Calculated properties

## VTiTaGe₃ [Imm2, orthorhombic]
PBEsol results
atomic volume: 16.5 Å^3/atom

## CdO [Fm3̄m, cubic], +2% (110) biaxial strain
WC results
atomic volume: 13.1 Å^3/atom
experiment: unstrained CdO (Fm-3m): volume 12.94 Å³/atom (diffraction)

## SrAl₂P₂ [P6₃/mmc, hexagonal]
PBEsol+D3 results
atomic volume: 22.0 Å^3/atom

## ordered Rb₀.₅NaLi₁.₅P [R3̄m, rhombohedral]
PBEsol+D3 results
atomic volume: 22.2 Å^3/atom

## C₆H₁₀O₃ [P3₂, trigonal], at 8 gigapascals
r2SCAN+D3(BJ) results
atomic volume: 6.4 Å^3/atom
experiment: C6H10O3 (P32) at ambient pressure: volume 8.81 Å³/atom (180 K, diffraction)

## In₆S₇ [P2₁/m, monoclinic], +1.5% (001) biaxial strain
PBEsol results
atomic volume: 22.9 Å^3/atom
experiment: unstrained In6S7 (P21/m): volume 22.86 Å³/atom (diffraction)

## Pd3SeS5 [R3], -2% biaxial strain in the (0001) plane
rev-vdW-DF2 results
atomic volume: 17.4 Å^3/atom

## delafossite AgGaO₂ [R3̄m, rhombohedral]
PBEsol results
atomic volume: 11.9 Å^3/atom
experiment: AgGaO2 (Pna21): volume 13.59 Å³/atom (293 K, diffraction)